Calculated properties

compound	space group	case	theory	result	experimental value
ZnAs₂	Pa3̄	-	PET-OMat-S (machine-learned potential)	average volume per atom 20.0 Å³/atom	ZnAs2 (P21/c): volume = 23.29 Å³/atom (diffraction)
Hf2GeSiO8	P-4m2	+1.5% biaxial strain in the (001) plane, other dimensions held	PET-MAD-S 1.6+D3(BJ) (machine-learned potential)	elastic strain energy 7.154 meV/atom; average in-plane stress (tensile positive) 6.284 GPa	-